KYZr2Te6 (P-31m)
functional: HSE06
calculated band gap: 0.81 eV

BaC (No. 141)
functional: r²SCAN
calculated band gap: 0.00 eV

O₅Ta₂ (No. 59)
functional: TASK
calculated band gap: 3.37 eV
experimental value: O5Ta2 (orthorhombic): band gap 4.1 eV

CuSe₂Ta (No. 186)
functional: r2SCANh
calculated band gap: 0.36 eV

CoO₄RhZn (No. 91)
functional: DD-r2SCANH with spin-orbit coupling
calculated band gap: 2.80 eV

AgS₂Sc (No. 164)
functional: r2SCAN+rVV10
calculated band gap: 1.20 eV

CsN₆TaW₂ (No. 141)
functional: HSE06
calculated band gap: 1.93 eV

Be2GeO4 (I-4)
functional: HSE06
calculated band gap: 6.12 eV

AlRh₃Zn₂ (No. 65)
functional: r²SCAN
calculated band gap: 0.00 eV

HgS₂W (No. 160)
functional: r2SCAN+rVV10
calculated band gap: 0.29 eV

Al₄InN₅ (No. 4)
functional: HSE06
calculated band gap: 4.20 eV
experimental value: Al0.8In0.2N (alloy, P63mc): band gap 4.24 eV (film, along c, 300 K, spectroscopic ellipsometry)

Sr6Sn2NH (Fm-3m)
functional: HSE06
calculated band gap: 0.54 eV